{"formula": "Co₂FePd₅", "sg": "Pm", "xc": "PW91", "total magnetic moment per atom [Bohr magnetons per atom]": 1.03}
{"formula": "LaNi4As2", "sg": "P42/mnm", "xc": "PBE", "total magnetic moment per atom [Bohr magnetons per atom]": 0.00}
{"formula": "F₆FeLiRh", "sg": "P4₂nm", "xc": "PBE+U", "total magnetic moment per atom [Bohr magnetons per atom]": 0.44}
{"formula": "Cl₂Fe", "sg": "C2/m", "case": "(001) in-plane biaxial strain of +3%, no out-of-plane cell relaxation", "observed": "unstrained Cl2Fe (R-3m): saturation moment per atom = 1.467 μB (single crystal, in a saturating field, 4.2 K, saturation magnetisation above the metamagnetic transition)", "xc": "rev-vdW-DF2", "remark": "not the ground state", "total magnetic moment per atom [Bohr magnetons per atom]": 0.00}
{"formula": "cubic CaVO3", "sg": "Pm-3m", "xc": "revPBE", "remark": "doubtful", "total magnetic moment per atom [Bohr magnetons per atom]": 0.06}
{"formula": "Cr₃NbO₇", "sg": "P1̄", "xc": "r²SCAN", "total magnetic moment per atom [Bohr magnetons per atom]": 0.82}
{"formula": "rhombohedral F₃Fe", "case": "(0001) in-plane biaxial strain of +3%", "xc": "PBE+U", "total magnetic moment per atom [Bohr magnetons per atom]": 0.00}
{"formula": "RhCoAs", "sg": "Pnma", "case": "+2.4% uniaxial strain along [010]", "xc": "PBE", "total magnetic moment per atom [Bohr magnetons per atom]": 0.13}
{"formula": "CuIn2SnO6", "sg": "P-6m2", "case": "at 20 GPa", "xc": "AM05", "total magnetic moment per atom [Bohr magnetons per atom]": 0.09}
{"formula": "Mn2PCl", "sg": "P3m1", "case": "spins ferromagnetic", "xc": "PBEsol", "total magnetic moment per atom [Bohr magnetons per atom]": 1.50}
{"formula": "bcc Fe", "sg": "Im-3m", "observed": "saturation moment per atom = 2.216 μB (α, bcc)", "xc": "PBE", "total magnetic moment per atom [Bohr magnetons per atom]": 2.21}
{"formula": "CrFeIr4Ge2", "sg": "R-3m", "xc": "PBEsol", "total magnetic moment per atom [Bohr magnetons per atom]": 0.86}